Computed values

According to SCAN+rVV10, Sr<sub>2</sub>RuS<sub>4</sub> [I4/mmm] (P = 2 GPa) has a mean atomic volume of 22 Å³/atom.
According to HSE12s, La2CI2 [P-3m1] has a theoretical band gap of 0.9 eV.
Experimentally, MnRhAs (P-62m) has an ordered moment of 3.55 μB (for Mn, roughly, at 6 K, by neutron diffraction). According to LDA, MnRhAs [P-62m] (↑↑↓) has a density of states within about 0.2 eV of the Fermi energy of 0.992 states/eV per atom, a spin polarisation in the vicinity of the Fermi level of -3.22 %, a maximum spin magnetic moment on a single atom of 3.122 Bohr magnetons and an E − E(FM start) of 179.0 meV per Mn atom.
In the lab, HgSe (F-43m) shows a volume of 27.98 Å³/atom (diffraction). At the GGA-PBEsol level, wurtzite HgSe [P63mc] shows a mean atomic volume of 29 Å³/atom.
According to Stillinger-Weber (force field), Cd3S2Te [P63mc] has an elastic constant C<sub>44</sub> of 28.98 GPa, a ν<sub>VRH</sub> of 0.261, a polycrystalline longitudinal elastic wave velocity v<sub>l</sub> of 4.194 km/s, a transverse wave speed c<sub>T</sub> in a polycrystalline solid of 2.384 km/s and a Θ<sub>D</sub> (elastic) of 261.1 K.
At the SevenNet-l3i5 (machine-learned potential) level, BaCoSn<sub>3</sub> [I4mm] ([110]–[001] shear strain: +3.6%) shows a strain energy of 1.429 meV atom⁻¹ and a τ of 0.486 GPa.
At the r2SCAN+D3(BJ) level, C5H5ClIAs [P21/m, no. 11] (at a pressure of 2 GPa) shows a longest I bond length in the first coordination shell of 1.645 Å and a ΔV/V<sub>0</sub> of -16.07 %.
According to LDA, NbCo4Pt [F-43m] (+3% biaxial strain in the (001) plane, other dimensions held) has a density of states within about 0.2 eV of the Fermi energy of 1.746 states/eV per atom, a spin polarisation in the vicinity of the Fermi level of -64.01 %, a maximum spin magnetic moment on a single atom of 1.145 Bohr magnetons, an E<sub>MCA</sub> (positive: easy axis, negative: easy plane) of 0.110 meV atom⁻¹, a K<sub>u</sub> of 1.430 MJ/m³ and a local orbital moment on the most magnetic species of 0.054 Bohr magnetons.
At the TPSS level, Nb<sub>3</sub>W<sub>4</sub>Mo [P4/mmm] shows a reflectance at 589 nm of 57.90 %, a refractive index n (λ = 589 nm) of 3.439, an extinction coefficient at 589 nm of 3.602, a refractive index n (λ = 193 nm) of 0.976 and an extinction coefficient at 193 nm of 3.092.
According to LAK, TiRu<sub>2</sub>MoN<sub>4</sub> [P-3m1] (P = 9 GPa) has a theoretical band gap of 0.0 eV.
At the GGA-PBEsol level, UPt<sub>5</sub>Al<sub>2</sub> [I4/mmm] shows a lowest ω<sub>opt</sub>(Γ) (< 0 if imaginary) of 63.49 cm⁻¹.
According to mTASK, ordered Ga<sub>0.625</sub>Al<sub>0.375</sub>Se<sub>0.875</sub>S<sub>0.125</sub> [P3m1] (P = 1 GPa) has a directionally averaged hole effective mass (harmonic mean) of 1.417 m_0.
According to GGA-PBEsol, TiWMn4 [P-3m1] has a lowest ω<sub>opt</sub>(Γ) (< 0 if imaginary) of 102.3 cm⁻¹.
At the PBEsol+DMFT level, CdTiGa<sub>2</sub> [P4/mmm] shows a largest local d moment surviving at long times in the paramagnet of 0.137 Bohr magnetons, a maximum short-time (τ = 0) d-shell moment of 1.680 Bohr magnetons and a QP mass enhancement of 1.149.
At the r²SCAN level, LaPtPb<sub>2</sub>Si [I4mm] (uniaxial strain ε = -1.2% along [110]) shows a mean atomic volume of 25 Å³/atom.
According to r²SCAN, In<sub>7</sub>P<sub>4</sub>As<sub>3</sub> [R3m] (R3m ordered phase, 14% dissimilar pairs) has a formation energy per atom of -0.4 eV atom⁻¹.